Calculated properties

MnCaCsO3 (space group Cmce, no. 64) was studied in PBE+U, where its lattice constant a equals 6.025 Å, its lattice constant b equals 11.36 Å and its lattice constant c equals 12.16 Å.
HfZrTi2N4 (space group Cm) (-1.5% uniaxial strain along [010]) was studied in DFT-PBEsol, where its lattice constant a equals 10.32 Å, its lattice constant b equals 3.052 Å, its lattice constant c equals 5.398 Å, its density equals 8.362 g/cm³, its mean distance to the nearest neighbour equals 2.137 Å and its shortest distance from N to its first shell of neighbours equals 2.104 Å.
TiZrSi4 (space group F222, no. 22) (-0.8% biaxial strain in the (010) plane) was studied in DFT (r2SCAN), where its lattice constant a equals 4.911 Å, its lattice constant b equals 8.506 Å, its lattice constant c equals 8.703 Å, its density equals 4.593 g/cm³, its mean distance to the nearest neighbour equals 2.578 Å and its shortest distance from Si to its first shell of neighbours equals 2.557 Å.
AgYOSe (space group R3m, no. 160) (at 16 GPa) was studied in DFT-PBEsol, where its lattice constant a equals 3.741 Å, its lattice constant c equals 15.46 Å, its density equals 7.755 g/cm³, its mean distance to the nearest neighbour equals 2.372 Å, its shortest distance from Y to its first shell of neighbours equals 2.231 Å and its longest distance from Y to its first shell of neighbours equals 2.231 Å.
CrMoO6 (space group Amm2, no. 38) (+0.75% biaxial strain in the (001) plane) was studied in DFT (r2SCAN), where its lattice constant a equals 6.897 Å, its lattice constant b equals 5.831 Å, its lattice constant c equals 5.665 Å, its density equals 3.556 g/cm³, its mean distance to the nearest neighbour equals 1.688 Å and its shortest distance from Cr to its first shell of neighbours equals 1.592 Å.
LaY3Pt4Bi4 (space group Cm) (+1.2% biaxial strain in the (001) plane) was studied in DFT-PBEsol, where its lattice constant a equals 15.91 Å, its lattice constant b equals 4.798 Å, its lattice constant c equals 8.129 Å, its density equals 10.99 g/cm³, its mean distance to the nearest neighbour equals 2.872 Å and its shortest distance from La to its first shell of neighbours equals 2.954 Å.
TiZrSiGe (space group Pmm2, no. 25) (+1.5% uniaxial strain along [100]) was studied in DFT-PBEsol, where its lattice constant a equals 3.824 Å, its lattice constant b equals 3.796 Å, its lattice constant c equals 4.568 Å, its density equals 6.005 g/cm³, its mean distance to the nearest neighbour equals 2.694 Å and its shortest distance from Ge to its first shell of neighbours equals 2.694 Å.
SnZrSe4 (space group C2/m, no. 12) (-1% uniaxial strain along [001]) was studied in r2SCAN+D3(BJ), where its lattice constant a equals 13.91 Å, its lattice constant b equals 3.802 Å, its lattice constant c equals 6.622 Å, its density equals 5.591 g/cm³, its mean distance to the nearest neighbour equals 2.692 Å and its shortest distance from Se to its first shell of neighbours equals 2.686 Å.
AlGaIn2P4 (space group R3m, no. 160) (at 2 GPa) was studied in DFT (r2SCAN), where its lattice constant a equals 3.983 Å, its lattice constant c equals 39.16 Å, its density equals 4.168 g/cm³, its mean distance to the nearest neighbour equals 2.404 Å, its shortest distance from Al to its first shell of neighbours equals 2.350 Å and its longest distance from Al to its first shell of neighbours equals 2.405 Å.
A sheet of In4Te2SeS (-1.5% uniaxial strain along a shortest lattice vector) was studied in DFT-PBE, where its lattice constant a equals 4.120 Å, its lattice constant b equals 7.263 Å, its mean distance to the nearest neighbour equals 2.723 Å, its height between the outermost atoms equals 5.537 Å, its shortest distance from Se to its first shell of neighbours equals 2.702 Å and its longest distance from Se to its first shell of neighbours equals 2.727 Å.
Within DFT-PBE, Nb3Te4 (space group P63/m) (+1% biaxial strain in the (0001) plane) is found to have a lattice constant a of 10.90 Å, a lattice constant c of 3.609 Å, a density of 7.060 g/cm³, a mean distance to the nearest neighbour of 2.803 Å, a shortest distance from Te to its first shell of neighbours of 2.785 Å and a longest distance from Te to its first shell of neighbours of 3.018 Å. Experiment gives unstrained Nb3Te4 (P63/m) a = 10.671, c = 3.647 Å (X-ray powder diffraction).
Within DFT (r2SCAN), NbZrPbCaO6 (space group P4mm, no. 99) (at 5 GPa) is found to have a lattice constant a of 4.035 Å, a lattice constant c of 8.230 Å, a density of 6.537 g/cm³, a mean distance to the nearest neighbour of 2.095 Å and a mean distance from the Ca site to its 12 nearest neighbours of 2.834 Å.
PdCoK2F6 (space group P4/mmm, no. 123) was studied in DFT-PBEsol (remark: doubtful: a missing or small moment may come from starting with too little spin, or none), where its lattice constant a equals 4.116 Å, its lattice constant c equals 8.426 Å and its mean distance from the Pd site to its 6 nearest neighbours equals 2.134 Å.
CrNbO4 (chromium niobate) (space group Cmmm, no. 65) was studied in DFT-PBE, where its lattice constant a equals 6.514 Å, its lattice constant b equals 6.630 Å, its lattice constant c equals 3.056 Å, its density equals 5.257 g/cm³, its mean distance to the nearest neighbour equals 1.993 Å and its shortest distance from Nb to its first shell of neighbours equals 1.986 Å.
CdMgPI (space group P3m1, no. 156) (-0.5% biaxial strain in the (0001) plane) was studied in PBE+D3(BJ), where its lattice constant a equals 4.324 Å, its lattice constant c equals 7.482 Å, its density equals 4.038 g/cm³, its mean distance to the nearest neighbour equals 2.555 Å, its shortest distance from P to its first shell of neighbours equals 2.406 Å and its longest distance from P to its first shell of neighbours equals 2.498 Å.
zinc aluminate spinel was studied in DFT (r2SCAN), where its lattice constant a equals 8.081 Å, its density equals 4.616 g/cm³, its mean distance to the nearest neighbour equals 1.917 Å, its shortest distance from Zn to its first shell of neighbours equals 1.950 Å and its longest distance from Zn to its first shell of neighbours equals 1.950 Å. As measured, it has a = 8.086 Å (spinel, X-ray diffraction) and a density of 4.62 g/cm³ (gahnite, 298 K, specific gravity).
Within DFT-PBEsol, TaHf2GeO8 (space group Pmm2, no. 25) (at 6 GPa) is found to have a lattice constant a of 3.489 Å, a lattice constant b of 3.486 Å, a lattice constant c of 10.20 Å, a density of 9.887 g/cm³, a mean distance to the nearest neighbour of 2.000 Å and a shortest distance from O to its first shell of neighbours of 1.936 Å.
Within DFT-PBEsol, MgZn2O3 (space group P63mc) is found to have a lattice constant a of 3.256 Å, a lattice constant c of 15.50 Å, a density of 4.739 g/cm³, a mean distance to the nearest neighbour of 1.973 Å, a shortest distance from Zn to its first shell of neighbours of 1.976 Å and a longest distance from Zn to its first shell of neighbours of 1.986 Å.
Within DFT-PBE, Pb4SSeTe2 (space group Pmm2, no. 25) (+1.6% biaxial strain in the (001) plane) is found to have a lattice constant a of 4.533 Å, a lattice constant b of 6.500 Å, a lattice constant c of 8.881 Å, a density of 7.584 g/cm³, a mean distance to the nearest neighbour of 3.102 Å and a longest distance from S to its first shell of neighbours of 3.252 Å.
Ga8Te2Se5S (space group P3m1, no. 156) (-1% uniaxial strain along [11-20]) was studied in PBE+D3(BJ), where its lattice constant a equals 3.833 Å, its lattice constant c equals 32.16 Å, its density equals 5.062 g/cm³, its mean distance to the nearest neighbour equals 2.478 Å, its shortest distance from Ga to its first shell of neighbours equals 2.413 Å and its longest distance from Ga to its first shell of neighbours equals 2.616 Å.
Within PBE+U, Ga2Fe15Eu2C3 (space group R-3m, no. 166) is found to have a lattice constant a of 8.785 Å and a lattice constant c of 12.54 Å.
Within DFT-PBE, a 2D form of InTeI (+1.5% uniaxial strain along a shortest lattice vector) is found to have a lattice constant a of 7.964 Å, a lattice constant b of 8.521 Å, a mean distance to the nearest neighbour of 2.786 Å, a height between the outermost atoms of 5.029 Å, a shortest distance from Te to its first shell of neighbours of 2.849 Å and a longest distance from Te to its first shell of neighbours of 2.894 Å.
Hg2STe (space group P3m1) (-2% uniaxial strain along [0001]) was studied in DFT-PBEsol, where its lattice constant a equals 4.410 Å, its lattice constant c equals 7.060 Å, its density equals 7.833 g/cm³, its mean distance to the nearest neighbour equals 2.615 Å, its shortest distance from Te to its first shell of neighbours equals 2.760 Å and its longest distance from Te to its first shell of neighbours equals 2.800 Å.
Within DFT-PBE, Al3NiRu (space group I4mm, no. 107) is found to have a lattice constant a of 3.086 Å, a lattice constant c of 14.05 Å, a density of 5.972 g/cm³ and a mean distance to the nearest neighbour of 2.533 Å.
LiNa3S4 (space group P-6m2, no. 187) (-3% uniaxial strain along [0001]) was studied in DFT-PBEsol, where its lattice constant a equals 4.337 Å, its lattice constant c equals 9.864 Å, its density equals 2.110 g/cm³, its mean distance to the nearest neighbour equals 2.468 Å, its shortest distance from Li to its first shell of neighbours equals 2.721 Å and its longest distance from Li to its first shell of neighbours equals 2.721 Å.
Within DFT-PBEsol, TiCuKN2 (space group P-4m2, no. 115) (-0.5% biaxial strain in the (001) plane) is found to have a lattice constant a of 3.542 Å, a lattice constant c of 6.154 Å, a density of 3.840 g/cm³, a mean distance to the nearest neighbour of 2.161 Å, a shortest distance from Cu to its first shell of neighbours of 2.010 Å and a longest distance from Cu to its first shell of neighbours of 2.010 Å.
Ag6AuPd (space group P4/mmm, no. 123) (-2.4% biaxial strain in the (001) plane) was studied in DFT (r2SCAN), where its lattice constant a equals 3.984 Å, its lattice constant c equals 8.433 Å, its density equals 11.79 g/cm³, its mean distance to the nearest neighbour equals 2.817 Å, its shortest distance from Pd to its first shell of neighbours equals 2.817 Å and its longest distance from Pd to its first shell of neighbours equals 2.876 Å.
A 2D form of W3S4Se2 was studied in DFT (r2SCAN), where its lattice constant a equals 3.226 Å, its lattice constant b equals 16.75 Å, its mean distance to the nearest neighbour equals 2.436 Å, its height between the outermost atoms equals 3.287 Å, its shortest distance from W to its first shell of neighbours equals 2.398 Å and its longest distance from W to its first shell of neighbours equals 2.535 Å.
Zn6MgO7 (space group C2/m, no. 12) (+1.2% uniaxial strain along [010]) was studied in DFT-PBEsol, where its lattice constant a equals 13.06 Å, its lattice constant b equals 3.055 Å, its lattice constant c equals 7.365 Å, its density equals 6.432 g/cm³, its mean distance to the nearest neighbour equals 2.115 Å and its shortest distance from Zn to its first shell of neighbours equals 2.114 Å.
Mo3Nb (space group Cmmm, no. 65) (-1% uniaxial strain along [010]) was studied in DFT (r2SCAN), where its lattice constant a equals 3.189 Å, its lattice constant b equals 4.469 Å, its lattice constant c equals 9.051 Å, its density equals 9.802 g/cm³, its mean distance to the nearest neighbour equals 2.726 Å and its shortest distance from Nb to its first shell of neighbours equals 2.745 Å.
Within DFT-PBE, MoWO6 (space group Pmm2, no. 25) (at 10 GPa) is found to have a lattice constant a of 3.745 Å, a lattice constant b of 7.441 Å, a lattice constant c of 3.883 Å, a density of 5.768 g/cm³, a mean distance to the nearest neighbour of 1.814 Å and a shortest distance from W to its first shell of neighbours of 1.772 Å.
Within PBE+D3(BJ), Mo3WS5Se3 (space group Pm, no. 6) is found to have a lattice constant a of 5.530 Å, a lattice constant b of 3.198 Å, a lattice constant c of 12.39 Å, a density of 6.582 g/cm³, a mean distance to the nearest neighbour of 2.431 Å and a β of the conventional cell of 90.51 °.